## Bi₂Co₂VTi in #115
r2SCAN+rVV10 results
remark: doubtful
net moment: 0.17 μB/atom

## Fe3GaSb2 in P6/mmm
HSE12 results
net moment: 0.00 μB/atom

## Heusler Fe₂MnSi, uniaxial strain ∥ [001]: -1.5%
AM05 results
net moment: 0.75 μB/atom
measured: unstrained Fe2MnSi (Fm-3m): saturation moment per atom = 0.55 μB (polycrystal, 3 K, vibrating sample magnetometry)

## Ag2AuCoO4 in Pm, on the lattice of Na2AuCoO4
r²SCAN results
net moment: 0.00 μB/atom

## CoCaOS in #36, shear strain of +3% between the [010] and [100] directions
PBEsol results
net moment: 0.00 μB/atom

## BaLaV2O5 in P4/mmm
MS1 results
net moment: 0.48 μB/atom

## Ni₅Ge in #12
BEEF-vdW results
net moment: 0.15 μB/atom

## B2 FeCo in #221
HSE06 results
net moment: 2.50 μB/atom
measured: saturation moment per atom = 2.5 μB (0 K)

## InMn₂CuTe₄ in #121
PBEsol+U results
net moment: 0.00 μB/atom

## Pt₃CoO₆ in #65, pressurized to 4 GPa
AM05+U+SOC results
remark: not the ground state
net moment: 0.30 μB/atom

## Al₂CuCo in #225, constrained to the IrCuAl₂ lattice
r²SCAN results
remark: doubtful
net moment: 0.23 μB/atom

## Al₂MoNaF₆ in #225, constrained to the NaMoTl₂F₆ lattice
r²SCAN results
net moment: 0.30 μB/atom

## AgNi₇ in #225
PBEsol+SOC results
net moment: 0.49 μB/atom

## Ir₃Cr in #221, uniaxial ε_[111] = +3%, ε_⊥ = 0
PBEsol results
net moment: 0.30 μB/atom

## Ni₃Co in #166, +0.8% equibiaxial strain in (0001)
PBEsol results
net moment: 0.90 μB/atom
measured: unstrained Co0.25Ni0.75 (alloy, Fm-3m): saturation moment per atom = 0.89 μB

## CrHfSi₂C₄ in #156
PBEsol results
net moment: 0.25 μB/atom

## GaZnTiCa in #216
r2SCAN+SOC results
net moment: 0.34 μB/atom

## Ni₂PdCo in #160
HSE06 results
net moment: 1.01 μB/atom

## ZnFeOsTa in #44
HISS results
net moment: 0.75 μB/atom

## Cu₆PtCo₅ in #189
r²SCAN results
net moment: 0.81 μB/atom

## Au₂Ir in #139
MS0 results
net moment: 0.06 μB/atom

## TaMnIrNi in Pmmm, on the lattice of VMnIrNi
r²SCAN results
net moment: 0.68 μB/atom

## Cu₄PtRuMg₂ in #139
HSE06 results
net moment: 0.18 μB/atom

## MnW₃Ta₂ in #166
HSE06 results
net moment: 0.56 μB/atom

## PtCo in #51
r²SCAN results
remark: not the ground state
net moment: 0.00 μB/atom
measured: PtCo (L1_0, P4/mmm): saturation moment per atom = 0.95 μB (sample only partially ordered, neutron diffraction)

## FeMn₂Mo₃W₃Nb₃ in #44
r²SCAN results
remark: doubtful
net moment: 0.11 μB/atom

## VYOSe₂ in #12, pressurized to 5 GPa
r²SCAN results
net moment: 0.40 μB/atom

## OsNaF₆ in #148
r2SCANh results
net moment: 0.38 μB/atom

## Ir₃Ru₃Cr₂ in #69
PBEsol+SOC results
net moment: 0.18 μB/atom

## RhLi₃O₄ in #65
HSE06 results
remark: not the ground state
net moment: 0.25 μB/atom

## CrY₂N in #166
r²SCAN results
net moment: 0.75 μB/atom

## Cu2Ga2O5 in R3m
HSE06 results
net moment: 0.22 μB/atom